Computed values

According to r2SCAN+D3(BJ), VReSe3Te in No. 6 has an atomic volume of 21 Å3/atom.

At the r2SCAN meta-GGA level, Ru3Mo2C2N3 in No. 160 (under 16 GPa pressure) shows an atomic volume of 10 Å3/atom.

At the GGA-PBEsol level, TiSnO4 in No. 119 shows an atomic volume of 13 Å3/atom.

At the HSE06+D3 level, C2H6Zn in No. 14 shows an atomic volume of 10 Å3/atom. In experiments on it, the volume is 10.61 Å³/atom (150 K, diffraction).

At the GGA-PBEsol level, InAlPSb in P-4m2 shows an atomic volume of 27 Å3/atom.

According to rev-vdW-DF2, BSe (boron monoselenide) in No. 160 has an atomic volume of 16 Å3/atom.

According to GGA-PBEsol, Cs2MgBr2Cl2 in I4/mmm has an atomic volume of 33 Å3/atom.

According to PET-OMat-S (machine-learned potential), Hf2VSi2 in No. 127 has an atomic volume of 17 Å3/atom.